cubic GaNiPdHf in F-43m by LDA → density of states within about 0.2 eV of the Fermi level 0.643 states/eV per atom, mean Fermi velocity 4.043 10⁵ m/s
rhombohedral Fe3VZr2 in R-3m, under 4 GPa by LDA → calculated band gap 0.0 eV
chalcopyrite ZnSiN2, ε_biax = +2.4% in the (001) plane by GGA-PBEsol → volume 10 Å³ per atom
K2PbSe2O8 in R-3m by GGA-PBEsol → volume 15 Å³ per atom
tetragonal NiTa in P4/nmm, ε_biax = -0.75% in the (001) plane by r²SCAN → lattice constant a 3.116 Å, lattice constant c 5.829 Å, density 14.06 g/cm³, mean distance to the nearest neighbour 2.564 Å, shortest distance from Ni to its first shell of neighbours 2.564 Å, longest distance from Ni to its first shell of neighbours 2.648 Å
trigonal Ta2CN in P3m1, ε_biax = -1% in the (0001) plane by r2SCAN+rVV10 → density of states within about 0.2 eV of the Fermi level 0.538 states/eV per atom, mean Fermi velocity 3.710 10⁵ m/s, energy relative to the unstrained cell 2.590 meV/atom, mean in-plane stress, positive in tension -3.085 GPa
tetragonal Sc2LiNaTe4 in I-4, in the NaLiGa2Te4 lattice by PET-OMAD-S+D3(BJ) (machine-learned potential) (remark: without LO-TO splitting) → top optical phonon 375 cm⁻¹
monoclinic BaSr5O6 in C2/m by rigid-ion Morse (force field) (remark: without LO-TO splitting) → top optical phonon 458 cm⁻¹
trigonal K2SO3 in P-3m1 by r2SCAN+D3(BJ) → energy of formation -1.9 eV per atom [measured: formation enthalpy -1.933 eV/atom]
Sc2In2Y3N7 in R3m by r²SCAN → volume 13 Å³ per atom
Sr5Se3STe in Cm by BEEF-vdW → hole mass (harmonic mean over directions) 0.481 m_e, energy of mixing from Sr5Se4Te and Sr5S4Te in the I4/m structure 3.290 meV/atom
cubic Rh3Nb in Pm-3m, ε_biax = -3% in the (111) plane by HISS → volume 13 Å³ per atom [measured: unstrained Rh3Nb (Pm-3m): volume 14.43 Å³/atom (diffraction)]